Computed values

K₂Eu₂OTe₂ (I4/mmm) was studied in r²SCAN+rVV10, where its mass per unit volume equals 5.06 g/cc, its energy above the lowest-energy combination of other phases equals 37 meV atom⁻¹, its atomization energy per atom equals 4.00 eV atom⁻¹ and its electronic density of states at the Fermi level N(EF) equals 0.06 per eV per atom.
CaOCl (R-3m) (nonmagnetic calculation) was studied in r²SCAN+rVV10, where its volume equals 19 Å³ per atom.
Within r²SCAN+rVV10, MnVF₄ (Cmmm) is found to have a largest atomic magnetic moment of 4.21 Bohr magnetons, a μ0M of 0.31 T and an E(lowest non-FM order) − E(FM) of -19 meV per magnetic atom.
CaCdB2O5 (Pc) was studied in r²SCANh, where its energy above the lowest-energy combination of other phases equals 7 meV atom⁻¹.
12R-Ba₄CeMn₃O₁₂ was studied in r²SCAN linear response, mean field, where its mean-field Néel temperature T_N from linear-response theory equals 206 K.
RbPrO₂ (Cmcm) (permittivity: PBEsol) was studied in an optimally tuned hybrid with PBEsol's permittivity (remark: 4f levels left out), where its theoretical band gap equals 4.8 eV.
RbCaAlF₆ (F-43m) (start: r²SCAN) was studied in GW (G₀W₀@r²SCAN), where its theoretical band gap equals 12.2 eV.
Within PBE, TiIrGa (P6₃/mmc) is found to have a shear modulus G of 46.6 GPa and an elastic modulus (E) of 129 GPa.
Gd₂Be₂O₄Te (C222) was studied in PBE, where its mass per unit volume equals 6.82 g/cc, its energy above the lowest-energy combination of other phases equals 234 meV atom⁻¹ and its atomization energy per atom equals 5.91 eV atom⁻¹.
magnesium metaphosphate (C2/c) was studied in PBE0, where its theoretical band gap equals 8.5 eV.
magnesium selenide (P6₃/mmc) was studied in r²SCAN+rVV10, where its total magnetic moment per atom equals 0.0 μ_B/atom.
Within r2SCAN, Li3V2B6 (P-6m2) is found to have a bulk modulus B0 of 81 GPa.
Ag₃I₂Br (I4/mmm) was studied in r²SCAN+rVV10, where its volume equals 27 Å³ per atom.
tin dichloride difluoride (Cmce) was studied in r2SCAN, where its total magnetic moment per atom equals 0.0 μ_B/atom.
LiNdO₂ (P3m1) was studied in r2SCAN (remark: 4f moments left out), where its total magnetic moment per atom equals 0.0 μ_B/atom.
arsenic trisulfide (Cm) was studied in r²SCAN+rVV10, where its formation enthalpy equals -0.1 eV atom⁻¹. In the lab, As2S3 (P21/c) shows a formation enthalpy of -0.1899 eV/atom (298 K, fluorine bomb calorimetry).
W2Mn7B6 (P-421m) was studied in r2SCAN, where its total magnetic moment per atom equals 1.0 μ_B/atom.
CsFe(CO₃)₂ (R-3) was studied in HSE06, where its largest atomic magnetic moment equals 4.10 Bohr magnetons, its μ0M equals 0.00 T and its E(lowest non-FM order) − E(FM) equals -17 meV per magnetic atom.
PrAg₄Zn (F-43m) was studied in r2SCAN, where its mass per unit volume equals 8.77 g/cc, its energy above the lowest-energy combination of other phases equals 77 meV atom⁻¹ and its electronic density of states at the Fermi level N(EF) equals 0.58 per eV per atom.
NpMgGe (P4/nmm) was studied in PBE, where its mass per unit volume equals 8.33 g/cc, its energy above the lowest-energy combination of other phases equals 90 meV atom⁻¹, its atomization energy per atom equals 3.58 eV atom⁻¹ and its electronic density of states at the Fermi level N(EF) equals 1.46 per eV per atom.
NeCoF₃ (P4/mbm) was studied in r²SCAN+U, where its formation enthalpy equals -1.7 eV atom⁻¹.
CaCO₂(BF₄)F (C222₁) was studied in r2SCAN, where its volume equals 15 Å³ per atom.
BaFe2O3 (Immm) was studied in r²SCAN+U, where its largest atomic magnetic moment equals 3.28 Bohr magnetons, its μ0M equals 0.00 T and its E(lowest non-FM order) − E(FM) equals -72 meV per magnetic atom.
MnFe₃Si₂ (P-3m1) was studied in PBE, where its total magnetic moment per atom equals 0.5 μ_B/atom.